ordered Ni2In0.5Ga0.5Zn in Pmmm by r²SCAN -> DOS within ~0.2 eV of E_F 0.523 states/eV per atom
WVN2 in Pmm2 by WC -> DOS within ~0.2 eV of E_F 0.471 states/eV per atom, average Fermi velocity 3.895 10⁵ m/s
O6 Pd3 Te1 in R3 by PBE -> DOS within ~0.2 eV of E_F 0.389 states/eV per atom
Ag2CuSn in P-6m2 by PBEsol (remark: doubtful) -> DOS within ~0.2 eV of E_F 0.333 states/eV per atom
In1 S1 in P63mc by PBEsol (remark: doubtful) -> DOS within ~0.2 eV of E_F 0.488 states/eV per atom, average Fermi velocity 5.491 10⁵ m/s
Cd3GaN in Pm-3m by PBEsol -> DOS within ~0.2 eV of E_F 0.596 states/eV per atom
As1 In1 P1 Sb1 in Pmm2 by r2SCAN+D3(BJ) (remark: doubtful) -> DOS within ~0.2 eV of E_F 0.232 states/eV per atom, average Fermi velocity 6.254 10⁵ m/s
B2 CoGa in Pm-3m by PBE -> DOS within ~0.2 eV of E_F 0.636 states/eV per atom, average Fermi velocity 2.660 10⁵ m/s
As2 Cl2 Sn1 V1 in P2/m, under an applied pressure of 0.5 GPa by rVV10 -> DOS within ~0.2 eV of E_F 0.554 states/eV per atom, spin polarization near the Fermi level 40.39 %, maximum site-projected spin moment 0.808 μB
Co1 Ni2 Si3 Zr3 in P3m1, (0001) biaxial strain, ε = -1% by PBE -> DOS within ~0.2 eV of E_F 0.558 states/eV per atom, strain-induced change in total energy 1.985 meV per atom, mean in-plane stress (negative in compression) -1.850 GPa
Al2 C2 Ti3 Y3 in P4mm, (100) biaxial strain, ε = +4.5% by r²SCAN -> DOS within ~0.2 eV of E_F 0.790 states/eV per atom
FeCoO4, sheet by RPBE -> DOS within ~0.2 eV of E_F 0.574 states/eV per atom, spin polarization near the Fermi level -76.19 %, maximum site-projected spin moment 1.891 μB
awaruite (Ni3Fe) by WC -> DOS within ~0.2 eV of E_F 0.762 states/eV per atom, spin polarization near the Fermi level -58.13 %, maximum site-projected spin moment 2.906 μB; vs experiment: ordered moment = 2.97 μB (Cu3Au type (L1_2), for Fe, 298 K, neutron diffraction and magnetization)
B1 Re3 in Cmcm by LDA -> DOS within ~0.2 eV of E_F 0.570 states/eV per atom
ordered Si2.5Ge0.5C2 in Cm, under +6.75% shear between [100] and [010] by SCAN -> DOS within ~0.2 eV of E_F 0.102 states/eV per atom
Ni1 Pd1 Pt2 Si4 in Pm by revPBE -> DOS within ~0.2 eV of E_F 0.312 states/eV per atom
Mo1 Nb1 Se2 Te2 in P-6m2, +2% biaxial strain parallel to (0001), zero out-of-plane strain by optB88-vdW -> DOS within ~0.2 eV of E_F 0.670 states/eV per atom, strain-induced change in total energy 9.965 meV per atom, mean in-plane stress (negative in compression) 3.007 GPa
N2 Nb1 Ti1 in P-6m2, in the TiMoN2 lattice by PBE -> DOS within ~0.2 eV of E_F 0.575 states/eV per atom, average Fermi velocity 2.566 10⁵ m/s
PdCo3GeSi3 in Pm by rev-vdW-DF2 -> DOS within ~0.2 eV of E_F 0.362 states/eV per atom
L10 AgSbTe2 by r2SCAN+rVV10 (remark: doubtful) -> DOS within ~0.2 eV of E_F 0.362 states/eV per atom, average Fermi velocity 5.247 10⁵ m/s
Al1 W3 in Immm by LDA -> DOS within ~0.2 eV of E_F 0.681 states/eV per atom, average Fermi velocity 3.969 10⁵ m/s
Mn1 Pb1 S3 in P63mc by PBEsol (remark: doubtful) -> DOS within ~0.2 eV of E_F 0.194 states/eV per atom, spin polarization near the Fermi level -16.29 %
tetragonal SrRuO3 in I4/mcm, (001) biaxial strain, ε = -2% by PBEsol -> DOS within ~0.2 eV of E_F 0.551 states/eV per atom, spin polarization near the Fermi level -12.61 %, maximum site-projected spin moment 0.812 μB, strain-induced change in total energy 9.778 meV per atom, mean in-plane stress (negative in compression) -6.235 GPa; vs experiment: unstrained SrRuO3 (Pnma): ordered moment = 1.4 μB (for Ru, neutron powder diffraction)
B1 N1 P2 in Pmm2 by PBE -> DOS within ~0.2 eV of E_F 0.202 states/eV per atom, average Fermi velocity 6.281 10⁵ m/s